DFT results

| formula | symmetry | experiment | theory | remark | result |
|---|---|---|---|---|---|
| hexagonal Ta2VB4C | #194 | - | r2SCAN meta-GGA | the magnetic order is undecided | site magnetic moment (max.) 0.31 μB; spontaneous magnetization 0.00 T; spin polarization ratio at the Fermi energy (absolute value) 0.0 %; energy gain of the FM state over the most stable alternative spin configuration -3 meV per magnetic atom |
| triclinic YCu3Al4O12 | #2 | - | r2SCAN meta-GGA | the magnetic order is undecided | site magnetic moment (max.) 1.03 μB; spontaneous magnetization 0.13 T; energy gain of the FM state over the most stable alternative spin configuration 0.0 meV per magnetic atom |
| triclinic NaCo2F6 | #1 | - | r2SCAN+U | - | site magnetic moment (max.) 3.11 μB; spontaneous magnetization 0.10 T; energy gain of the FM state over the most stable alternative spin configuration -88 meV per magnetic atom |
| perovskite YTiO3 | Pnma | ordered moment = 0.77 μB (powder, for Ti, low temperature, neutron diffraction), saturation moment per atom = 0.16 μB (orthorhombic GdFeO3-type perovskite, single crystal, magnetometry) | r2SCAN meta-GGA | - | site magnetic moment (max.) 0.65 μB; spontaneous magnetization 0.20 T; energy gain of the FM state over the most stable alternative spin configuration 5 meV per magnetic atom |
| orthorhombic K2CuMnCl6 | #36 | - | r2SCAN+U+rVV10 | - | site magnetic moment (max.) 4.32 μB; spontaneous magnetization 0.20 T; spin polarization ratio at the Fermi energy (absolute value) 100 %; energy gain of the FM state over the most stable alternative spin configuration 13 meV per magnetic atom |
| orthorhombic PbCuO2 | #51 | - | r2SCAN meta-GGA | - | site magnetic moment (max.) 0.50 μB; spontaneous magnetization 0.00 T; energy gain of the FM state over the most stable alternative spin configuration -62.7 meV per magnetic atom |
| monoclinic Rb2VF6 | #12 | - | r2SCAN+U | the magnetic order is undecided | site magnetic moment (max.) 0.78 μB; spontaneous magnetization 0.08 T; energy gain of the FM state over the most stable alternative spin configuration 0.0 meV per magnetic atom |
| Ag4Cl5F3 | Pm | - | r2SCAN meta-GGA | the magnetic order is undecided | site magnetic moment (max.) 0.45 μB; spontaneous magnetization 0.16 T; spin polarization ratio at the Fermi energy (absolute value) 34 %; energy gain of the FM state over the most stable alternative spin configuration 3 meV per magnetic atom |